When Ba2Ta3O9 [P-3m1] is calculated with r²SCAN, from the Fermi surface, the average plasma frequency ωp is 3.39 eV.
In the lab, MgB2 (P6/mmm) shows a plasma energy of 6.3 eV (in the basal plane, 295 K, ellipsometry and reflectivity). We ran r²SCAN+rVV10, from the Fermi surface on AlB2-type magnesium diboride and found that its average plasma frequency ωp is 7.15 eV.
When YNiGe2 [Cmcm] is calculated with r²SCAN, from the Fermi surface, the average plasma frequency ωp is 4.50 eV.
We ran r²SCAN, from the Fermi surface on TaNb2Au [Cmmm] and found that its average plasma frequency ωp is 5.31 eV.
We ran PBEsol, from the Fermi surface on YPdGa [Pnma] and found that its average plasma frequency ωp is 3.71 eV.
We ran r²SCAN+rVV10, from the Fermi surface on Y5InSe4 [I4/m] and found that its average plasma frequency ωp is 3.63 eV.
When YSc2Sb [Cmcm] is calculated with r²SCAN, from the Fermi surface, the average plasma frequency ωp is 1.04 eV.
When In5Te6 [R-3m] is calculated with r²SCAN+rVV10, from the Fermi surface, the average plasma frequency ωp is 4.13 eV.
We ran r²SCAN, from the Fermi surface on Ti2Si [I4/mmm] and found that its average plasma frequency ωp is 3.23 eV.
We ran r²SCAN, from the Fermi surface on Li2CoIn8 [P4/mmm] and found that its average plasma frequency ωp is 4.66 eV.
When Ti2NbPd [P4/mmm] is calculated with r²SCAN, from the Fermi surface, the average plasma frequency ωp is 5.03 eV.
When Zr5BSb3 [P6_3/mcm] is calculated with r²SCAN, from the Fermi surface, the average plasma frequency ωp is 2.43 eV.
We ran r²SCAN, from the Fermi surface on ScAl2Ge2 [P-3m1] and found that its average plasma frequency ωp is 4.50 eV.
When Ni3S4 [Fd-3m] is calculated with r²SCAN, from the Fermi surface, the average plasma frequency ωp is 2.89 eV.
We ran r²SCAN, from the Fermi surface on Nb4Re2N [Fd-3m] and found that its average plasma frequency ωp is 2.59 eV.
We ran r²SCAN+rVV10, from the Fermi surface on YBeBi [Cmcm] and found that its average plasma frequency ωp is 4.25 eV.